DFT results

TiNb2N3 (P-6m2), neutral niobium vacancy (VNb) (site 3 of 3), 48 atoms per supercell
functional: r2SCAN+rVV10
density of states N(E) averaged over approximately EF ± 0.4 eV: 0.354 states/eV per atom

Hf4Ti3C2N5 (R3m), P substituting for N (site 2 of 5), 6.67% P
functional: LDA
density of states N(E) averaged over approximately EF ± 0.4 eV: 0.315 states/eV per atom

TiCu2Al (P6_3/mmc), platinum replacing copper (PtCu), 1 of 16 replaced
functional: WC
remark: doubtful: it includes the strain energy of another functional's geometry
ΔE_sub: -1.5 eV

Cu3O2F2 (P2_1/c), (010) surface, t_film = 12.0 Å
functional: r²SCAN
IP: 5.9 eV

Pb2Sn2SeTe3 (R-3m)
functional: PET-OMat-S (machine-learned potential)
Hill-averaged shear modulus GH: 19.48 GPa
polycrystalline Young's modulus (Hill): 50.15 GPa
stiffness matrix element C11: 64.90 GPa
stiffness matrix element C12: 22.17 GPa
stiffness matrix element C13: 31.98 GPa
stiffness matrix element C33: 52.07 GPa

In4AlP2As3 (Imm2), neutral antisite indium on the arsenic sublattice (InAs) (site 3 of 3), vs. pure elements, 30 atoms/cell
functional: r2SCAN+D3(BJ)
formation enthalpy: 3.2 eV

TmMnO3 (Pnma)
functional: PBEsol+DMFT
maximum long-time d-shell magnetic moment in the paramagnetic phase: 3.756 μ_B
largest unscreened (instantaneous) d-shell local moment: 3.902 μ_B

Sn2Si7C (R3m)
functional: SOGGA
remark: doubtful: it includes the strain energy of another functional's geometry
heat of formation: 0.2 eV/atom

TiNb2C (P6_3/mmc), (10-10) surface, t_film = 5.3 Å
functional: HISS
E_vac − EF: 3.6 eV

Sc3In3Ga2N8 (C2/m), sulfur replacing nitrogen (SN) (site 5 of 5), 1 of 24 replaced
functional: optB88-vdW
calculated widest gap in the density of states around EF: 0.858 eV
calculated occupied-unoccupied gap: 0.000 eV

Cd4MnSe4Te (I-4), neutral selenium vacancy (VSe), 30 atoms per supercell
functional: r2SCAN+rVV10
calculated widest gap in the density of states around EF: 1.504 eV
calculated occupied-unoccupied gap: 1.504 eV

9R-BaRuO3, lutetium replacing ruthenium (LuRu) (site 1 of 2), 1 of 6 replaced
functional: SCAN+rVV10
density of states N(E) averaged over approximately EF ± 0.4 eV: 0.588 states/eV per atom

ScHf2NbO8 (I-4), neutral Sc-on-Hf antisite (8-fold site), 24-atom cell, from the pure elements
functional: WC
remark: doubtful: it includes the strain energy of another functional's geometry
formation enthalpy: 2.7 eV

Ir7NiSn3Ge (Cm)
functional: HSE06
remark: doubtful: it includes the strain energy of another functional's geometry
energy relative to the composition-weighted average of Ir7NiGe4 and Ir7NiSn4 in their C2/m forms: 17.91 meV atom⁻¹

CoZnO2 (Pc)
functional: PBEsol
lattice parameter a: 3.158 Å
unit cell dimension b: 5.590 Å
lattice constant c: 6.052 Å

W2MoReS8 (Imm2), Sb substituting for W, 1 in 4
functional: SG4
remark: doubtful: the average over energy may be far from the value at the Fermi level itself, and can even change the other way
density of states N(E) averaged over approximately EF ± 0.4 eV: 0.372 states/eV per atom

Al6PAs4Sb (Pm)
functional: TPSS
calculated widest gap in the density of states around EF: 0.933 eV
calculated occupied-unoccupied gap: 0.933 eV

Rb2NaZrOF5 (I4mm)
functional: SevenNet-l3i5+D3(BJ) (machine-learned potential)
Hill-averaged shear modulus GH: 21.77 GPa
polycrystalline Young's modulus (Hill): 55.10 GPa
stiffness matrix element C11: 66.84 GPa
stiffness matrix element C12: 29.58 GPa
stiffness matrix element C13: 23.90 GPa
stiffness matrix element C33: 64.19 GPa

Au6In (P4/mmm), Cd substituting for In, 1 in 4
functional: r²SCAN
lattice parameter a: 4.046 Å
lattice constant c: 8.263 Å
doped-site bond distance d_avg, averaged over the 12 nearest neighbours: 2.935 Å
lattice volume change on a per-atom basis: -0.178 %

ZrTi4Co (P4/mmm), Ta substituting for Zr, 1 in 4
functional: HSE06
density of states N(E) averaged over approximately EF ± 0.4 eV: 0.792 states/eV per atom
spin polarisation of the electronic states near the Fermi level: 5.85 %
total spin magnetic moment of the cell: 1.318 μ_B
largest on-site spin moment: 1.632 μ_B

Ru2CoNi2Al5 (P4mm), (110) surface, t_film = 8.3 Å
functional: MACE-MPA-0 (machine-learned potential)
surface energy σ: 1.9 J m⁻²

Sn2CN2O (Pccn), bromine replacing oxygen (BrO), 1 of 8 replaced
functional: r2SCAN+rVV10
remark: doubtful: it includes the strain energy of another functional's geometry
ΔE_sub: 3.9 eV

Ag3Cu (P-6m2), platinum replacing copper (PtCu), 1 of 9 replaced
functional: r²SCAN
remark: doubtful: the k-mesh, or the interpolation on it, may be too coarse
lattice parameter a: 2.827 Å
lattice constant c: 9.271 Å

ordered MoSi0.5Ge1.5 (Cm)
functional: r2SCAN+SOC
density of states N(E) averaged over approximately EF ± 0.4 eV: 0.164 states/eV per atom

GeBi4S7 (Cm), arsenic replacing bismuth (AsBi) (site 2 of 4), 1 of 12 replaced
functional: HSE06
calculated widest gap in the density of states around EF: 1.377 eV
calculated occupied-unoccupied gap: 1.377 eV

Rb2AgTaS4 (Fddd)
functional: HSE06
mean atomic volume: 31 Å^3/atom
experimental value: volume = 29.64 Å³/atom (diffraction)

Ta2NbSbO10 (Pm)
functional: PBEsol
remark: doubtful: the cell and its end members may not have kept one structure
energy relative to the composition-weighted average of TaNbO5 and TaSbO5 in their Pmc21 forms: 62.09 meV atom⁻¹

ZnTe (F-43m), germanium replacing tellurium (GeTe), 1 of 16 replaced
functional: LDA
remark: doubtful
total spin magnetic moment of the cell: 0.000 μ_B
largest on-site spin moment: 0.000 μ_B

CaIn2Te4 (Cccm), bromine replacing tellurium (BrTe) (site 2 of 2), 1 of 16 replaced
functional: PET-OMat-S+D3(BJ) (machine-learned potential)
ΔE_sub: -1.0 eV

CrCo5 (Pm)
functional: r²SCAN
remark: doubtful
magnetic moment per atom: 1.0 μ_B/atom

Ba4LiAg3Hf2S10 (P1)
functional: PBEsol
mean atomic volume: 23 Å^3/atom

YFBr2 (P6_3/mmc), 2D sheet, 2 ML
functional: N12
electron affinity: 3.4 eV